DFT results

Crystal, Symmetry, System, Functional, Remark, Result, measured
AgCo(SeO₃)₂, No. 14, -, r²SCAN+U, -, cell volume per atom 12.6 Å³/atom, -
YFeSiO5, C2/c, -, r²SCAN, -, formation enthalpy -2.89 eV atom⁻¹, -
Ge₃As₆S, No. 14, -, r²SCAN+rVV10, -, volumetric mass density 4.77 g/cm3; energy above the convex hull of competing phases 26 meV/atom; E_coh 3.45 eV atom⁻¹, -
Lu₂WRu₆Sn₃, No. 71, -, r²SCAN, -, cell volume per atom 16.6 Å³/atom, -
CsRbKAuPb₃Sn, No. 7, (1 0 0)-oriented surface, r²SCAN+rVV10, -, surface energy γ 0.30 J/m², -
WMnB, No. 69, (1 1 3)-oriented surface, r²SCAN, -, work function φ 4.69 eV, -
Ga(CO3)F, P21/c, -, r²SCAN+rVV10, -, volumetric mass density 4.12 g/cm3; energy above the convex hull of competing phases 3 meV/atom; E_coh 5.30 eV atom⁻¹, -
TbHfTaN₄, No. 61, -, r²SCAN, -, formation enthalpy -1.74 eV atom⁻¹, -
AlSn₂Bi, No. 156, -, r²SCAN+rVV10, -, cell volume per atom 33.4 Å³/atom, -
TaZn, No. 194, -, r²SCAN, -, cell volume per atom 16.4 Å³/atom, -
Cr₂GeC MAX phase, No. 194, (0001)-oriented surface, GGA-PBEsol, -, work function φ 4.99 eV, -
Ti3Mo, Fm-3m, "double counting: fixed, bands: r2scan, kelvin: 600", "r²SCAN+DMFT at 600 K with a fixed double counting, paramagnetic", -, paramagnetic DMFT band gap 0.0 eV; DMFT quasiparticle mass enhancement m*/mb 1.19; maximum persistent local magnetic moment along one axis in the paramagnetic state (DMFT) 0.34 Bohr magnetons; largest unscreened (instantaneous) local moment along one axis within DMFT 1.74 Bohr magnetons, -
W₂CoB₂, No. 127, -, r²SCAN, -, cell volume per atom 10.2 Å³/atom, W2CoB2 (Immm): volume = 10.26 Å³/atom (diffraction)
ZrTi₅C₃, No. 12, -, r²SCAN, -, formation enthalpy -0.68 eV atom⁻¹, -
Yb₃Mg₂Si₃, No. 63, -, r²SCAN, the magnetic order is undecided, net magnetic moment μ 0.06 Bohr magnetons per atom, -
Bi₂ZrSnS₆, No. 11, -, r²SCAN+rVV10, -, cell volume per atom 25.6 Å³/atom, -